Simulation summary

cubic AgPd₂Se₄ in No. 227 by SCAN+rVV10 → density of states within about 0.4 eV of the Fermi level 0.485 states/eV per atom
orthorhombic Y-124 in No. 65, substitutional lithium on the copper site (site 1 of 2), 25% Li by HSE06 → density of states within about 0.4 eV of the Fermi level 0.125 states/eV per atom
La3Ga6Si5Ge in R3 by BEEF-vdW → density of states within about 0.4 eV of the Fermi level 0.369 states/eV per atom
Cr2Ru in Fd-3m by r2SCAN-L → density of states within about 0.4 eV of the Fermi level 0.861 states/eV per atom
orthorhombic Al₆Cu₃Ni₂Co in No. 65, substitutional cadmium on the aluminum site (8-fold site), 16.7% Cd by HSEsol → density of states within about 0.4 eV of the Fermi level 0.227 states/eV per atom, spin polarisation near the Fermi level -9.50 %, net spin moment of the cell 1.097 μB, largest spin moment on one atom 1.282 μB
La2Pd3AgP4 in P-4m2 by optB88-vdW → density of states within about 0.4 eV of the Fermi level 0.320 states/eV per atom
tetragonal Rh₉IrTi₂ in No. 123, neutral antisite titanium on the iridium sublattice, 48-atom cell by PBEsol → density of states within about 0.4 eV of the Fermi level 0.848 states/eV per atom
monoclinic Pd₇V₅ in No. 12 by optPBE-vdW → density of states within about 0.4 eV of the Fermi level 1.025 states/eV per atom
anti-CdI2-type dititanium oxide by r2SCAN+rVV10 → density of states within about 0.4 eV of the Fermi level 0.357 states/eV per atom
trigonal Sn₄AuPd₆Cu in No. 164 by PBEsol → density of states within about 0.4 eV of the Fermi level 0.374 states/eV per atom
rhombohedral CoTiSi₄ in No. 166, substitutional aluminum on the silicon site (6-fold site), 1 in 16 by PBEsol → density of states within about 0.4 eV of the Fermi level 0.360 states/eV per atom
trigonal PtTaSe₂Te₂ in No. 164, neutral selenium vacancy defect, 24-atom cell by HSE12s → density of states within about 0.4 eV of the Fermi level 0.403 states/eV per atom
orthorhombic Ru₂YGeC in No. 63 by HSE06 → density of states within about 0.4 eV of the Fermi level 0.412 states/eV per atom, shear modulus (Hill average) 75.85 GPa, Young's modulus (Hill average) 200.1 GPa, Poisson's ratio (Hill average) 0.319
orthorhombic TiSiGe in No. 43 by vdW-DF2 → density of states within about 0.4 eV of the Fermi level 0.376 states/eV per atom
tetragonal NbZrGe₂Sb₂ in No. 99 by LDA → density of states within about 0.4 eV of the Fermi level 0.323 states/eV per atom
hexagonal Ga₄Mo₇TaC₄ in No. 187, middle pair by r2SCAN → density of states within about 0.4 eV of the Fermi level 0.549 states/eV per atom, interaction energy of the pair (negative for attraction) -0.072 eV
trigonal W₂Nb in No. 164, neutral antisite tungsten on the niobium sublattice, 36-atom cell by HSE06 → density of states within about 0.4 eV of the Fermi level 0.386 states/eV per atom
tetragonal BiCu₂Sc₂ in No. 127, neutral antisite scandium on the bismuth sublattice, 30-atom cell by r2SCAN+SOC → density of states within about 0.4 eV of the Fermi level 0.597 states/eV per atom
Hf2CN in R3m by MS0 → density of states within about 0.4 eV of the Fermi level 0.311 states/eV per atom
cubic CdLiRb₂F₆ in No. 225, substitutional magnesium on the lithium site, 1 in 4 by BEEF-vdW → density of states within about 0.4 eV of the Fermi level 0.663 states/eV per atom
monoclinic BiSc₄S₂ in No. 11, neutral scandium vacancy defect (4-fold site), 28-atom cell by HSE06 → density of states within about 0.4 eV of the Fermi level 0.414 states/eV per atom
monoclinic ScY₂LaP₄ in No. 10, substitutional silicon on the phosphorus site (next to 1 La, 2 Sc and 3 Y), 1 in 16 by HSE06 → density of states within about 0.4 eV of the Fermi level 0.167 states/eV per atom
PuBi in Fm-3m by r2SCAN (remark: not the ground state) → density of states within about 0.4 eV of the Fermi level 1.918 states/eV per atom, spin polarisation near the Fermi level 88.25 %, largest spin moment on one atom 5.073 μB [measured: ordered moment = 0.5 μB (for Pu)]
CeNi4B in P6/mmm, neutral Ni vacancy (6-fold site), 36-atom cell by r2SCAN (remark: doubtful) → density of states within about 0.4 eV of the Fermi level 1.264 states/eV per atom